We ran r²SCAN on InBi (P4/mmm, No. 123) and found that its heat of formation is 0.09 eV per atom.
We ran r²SCAN on RhIrB₂ (P6̄m2, No. 187) and found that its heat of formation is -0.34 eV per atom.
We ran r²SCAN on Mn₂Fe₃Ga₃ (Pmmm, No. 47) and found that its heat of formation is -0.13 eV per atom.
When Ca₂Sn₃Si₃O₁₁ (P6̄, No. 174) is calculated with r²SCAN+rVV10, the heat of formation is -2.67 eV per atom.
When Zr₇Cu₁₀ (Cmce, No. 64) is calculated with r²SCAN, the heat of formation is -0.18 eV per atom. As measured, Zr7Cu10 (Aea2) has a formation enthalpy of -209.3 kJ/mol (high-temperature calorimetry).
When Li₂GeAs₂ (Fdd2, No. 43) is calculated with r²SCAN+rVV10, the heat of formation is -0.47 eV per atom.
We ran r²SCAN on FeBe₂Si (F4̄3m, No. 216) and found that its heat of formation is 0.04 eV per atom.
We ran r²SCAN on VPt3 (P63/mmc) and found that its heat of formation is -0.50 eV per atom. When VPt3 (I4/mmm) is measured, the formation enthalpy is -110 kJ/mol (direct synthesis calorimetry at 1473 K).
We ran HSE on SrNb₂N₄ (Pnma, No. 62) and found that its heat of formation is -1.04 eV per atom.
When CdAl₃As₃Se (R3m, No. 160) is calculated with r²SCAN, the heat of formation is -0.60 eV per atom.
We ran r²SCAN+rVV10 on Pt₂CrSe₂ (P2/c, No. 13) and found that its heat of formation is -0.17 eV per atom.
We ran SCAN on BaLa2O4 (Pnma) and found that its heat of formation is -3.48 eV per atom.
When Sr5W3O14 (P21/c) is calculated with r²SCAN+U, the heat of formation is -2.85 eV per atom.
When TaRe₂B (Cmcm, No. 63) is calculated with GGA-PBEsol, the heat of formation is -0.44 eV per atom.
When LiMgZr4N6 (Pmmm) is calculated with r²SCAN, the heat of formation is -1.72 eV per atom.
When Ni₃In₂Sn (P6/mmm, No. 191) is calculated with r²SCAN, the heat of formation is -0.22 eV per atom.
We ran r²SCAN+rVV10 on chalcopyrite MgSiAs₂ and found that its heat of formation is -0.41 eV per atom.
When BeO (Pnma, No. 62) is calculated with r²SCAN+rVV10, the heat of formation is -2.97 eV per atom. Experimentally, BeO (P63mc) has a formation enthalpy of -609.4 kJ/mol (298 K, Kubaschewski thermochemical tables).
We ran r²SCAN+rVV10 on WMoSe2S2 (Pm) and found that its heat of formation is -0.81 eV per atom.
When TiCu3 (Pmmn) is calculated with r²SCAN, the heat of formation is -0.10 eV per atom.
We ran r²SCAN on CaMgAl4C4 (P-3m1) and found that its heat of formation is -0.27 eV per atom.
We ran r²SCAN on WFe₂B₂ (P4/mbm, No. 127) and found that its heat of formation is -0.30 eV per atom.
When Ga₂Al₃SeI₉ (P3, No. 143) is calculated with r²SCAN, the heat of formation is -0.68 eV per atom.
When ZnAl2TiN4 (Pmn21) is calculated with r²SCAN, the heat of formation is -1.32 eV per atom.